Simulation summary

With LDA, we obtain for wurtzite BP (P63mc) (external pressure of 2.5 GPa) a static dielectric constant of 9.3. In experiments on BP (F-43m) at ambient pressure, the static permittivity is 11.